Crystal; Symmetry; Case; Functional; Remark; Result; measured
Sc5AlN6; C2/m; (100) surface, 6.6 Å film; r2SCAN meta-GGA; -; ionization potential 3.37 eV; -
KBBF (KBe2BO3F2); R32, rhombohedral; neutral vacancy on the B sublattice, supercell size: 36 atoms; revPBE; -; "net spin moment of the cell 3 μB; largest spin moment on one atom 0.515 μB"; -
molybdenum ruthenium silicide (MoRuSi); F-43m, cubic; (110) surface, 6.1 Å slab; DFT (PBEsol); -; work function 4.39 eV; -
magnesium cadmium zinc sulfide (MgCd2ZnS4); P3m1, trigonal; (11-20) surface, 6.0 Å slab; DFT (PBEsol); -; electron affinity 3.73 eV; -
Si3H; -; sheet, with Cl for the outermost H; HSE06 hybrid DFT; -; electron affinity 4.68 eV; -
TiGeSi; F222; Ga substituting for Ge, 1 in 12; DFT (PBE); -; substitution energy 0.15 eV; -
nickel cobalt sulfide (NiCo2S4); Fd-3m, cubic; -; r2SCAN meta-GGA; -; density of states within about 0.4 eV of the Fermi level 0.533 states/eV per atom; -
VMoN2; P-3m1; (10-10) surface, 9.6 Å film; DFT (PBEsol); -; "mean distance to the nearest neighbour 2.022 Å; distance between the film's outermost nuclei 8.453 Å; shortest distance between two atoms 1.935 Å"; -
Ga2Al2AsSb3; Pm, monoclinic; -; DFT (PBEsol); -; formation energy -0.16 eV/atom; -
Cd3SeTe2; P3m1, trigonal; (11-20) surface, 4.6 Å slab; DFT (PBE); -; surface energy 0.16 J/m2; -
hafnium titanium oxide (HfTiO4); P2/c, monoclinic; -; RPBE; doubtful: it includes the strain energy of another functional's geometry; formation energy -3.12 eV/atom; HfTiO4 (orthorhombic alpha-PbO2 type, disordered, Pbcn): formation enthalpy = -2034 kJ/mol (powder, 298 K, oxide-melt solution calorimetry with tabulated oxide enthalpies)
Ga4Al2As5N; Pm; -; PET-OMat-S (machine-learned potential); -; "longitudinal speed of sound in a polycrystal 5.100 km/s; transverse speed of sound in a polycrystal 2.933 km/s; elastic Debye temperature 351.4 K"; -
beta-Zn2V2O7; C2/m, monoclinic; -; DFT (PBEsol); -; volume 12.0 Å³/atom; volume = 12.71 Å³/atom (diffraction)
TiNb2CN2; I4mm, tetragonal; neutral vacancy on the Ti sublattice, 30-atom cell, chemical potentials of the pure elements; DFT (PBE); -; formation energy 2.82 eV; -
wurtzite AlP; -; (11-20) surface, 11.7 Å slab; DFT-LDA; -; ionization potential 5.82 eV; -
lanthanum gallium telluride (LaGaTe3); P3m1, trigonal; -; PBEsol0; -; "computed widest gap near the Fermi level 1.460 eV; computed gap between filled and empty levels 1.460 eV"; -
zinc selenide (ZnSe); -; -; HSE06 hybrid DFT; -; computed band gap 2.52 eV; band gap = 2.69 eV (direct)
zirconium rhenium silicide (ZrReSi); P31m, trigonal; neutral interstitial H, supercell size: 27 atoms; DFT (PBEsol); -; density of states within about 0.4 eV of the Fermi level 0.198 states/eV per atom; -
Pt6SiGe3; C2/m, monoclinic; -; r2SCAN meta-GGA; doubtful: it includes the strain energy of another functional's geometry; formation energy -0.48 eV/atom; -
PtPdAuIn intermetallic; Pmm2, orthorhombic; (110) surface, 4.8 Å slab; DFT (PBE); -; work function 4.80 eV; -
Al4As2S3; P-6m2, hexagonal; -; PBE+D3; doubtful; density of states within about 0.4 eV of the Fermi level 0.208 states/eV per atom; -
anosovite-type Ta3N5; -; (001) surface, 20.7 Å slab; DFT-LDA; doubtful: it includes the strain energy of another functional's geometry; surface energy 2.12 J/m2; -
lithium iron phosphide (LiFeP); P4/nmm, tetragonal; substitutional Ni on the Fe site, 1/8 substitution; PET-OMat-S (machine-learned potential); -; substitution energy -0.15 eV; -
wurtzite BN; -; (11-20) surface, 11.5 Å slab; HSE06@PBE; -; computed band gap 5.46 eV; bulk BN (hexagonal, P63/mmc): band gap = 6.0 eV (direct)